Crystal & Space group & System & Functional & Remark & Calculated smallest direct gap [eV] & lab value \\
\hline
MoSeTe & P63mc & - & r²SCAN & - & 1.401 & - \\
ScAlO3 (scandium aluminate) & R3c & (11-20) facet, 10.2 Å film & GGA-PBE & - & 3.920 & - \\
chloromagnesite (magnesium chloride) & - & free-standing 2D crystal, 1 layer & HSE & - & 7.532 & bulk MgCl2 (R-3m): band gap = 7.5 eV (estimated from Cl K X-ray emission and absorption spectra) \\
BiNbS2Se2 & Pm & free-standing 2D crystal, 3 layers & r²SCAN+rVV10 & - & 0.283 & - \\
WMo2S6 & Cm & - & GLLB-SC & - & 1.359 & - \\
Zn2SSe & Pmc21 & - & GGA-PBEsol & - & 1.424 & - \\
YCuOTe (11-20) & P3m1 & 8.0 Å film & GGA-PBE & - & 1.752 & - \\
MgCdZn2Te4 (010) & Cm & 9.0 Å film & GGA-PBE & - & 1.773 & - \\
ZnSnO3 (zinc metastannate) & C2/m & - & HSE06@PBE & - & 2.394 & ZnSnO3 (R-3): band gap = 3.7 eV (powder, optical absorption) \\
HfO2 (hafnium oxide) & Pca21 & (010) facet, 10.1 Å film & rSCAN & - & 4.009 & bulk HfO2 (phase not stated): smallest direct gap = 5.9 eV \\
PbZnPF & P4/nmm & - & GGA-PBEsol & doubtful: the gap is so narrow that the bands may be crossed or inverted & 0.417 & - \\
ScIn3Te4 & - & (100) slab, about 8 Å thick, with S for the outermost Te & PW91 & - & 1.033 & - \\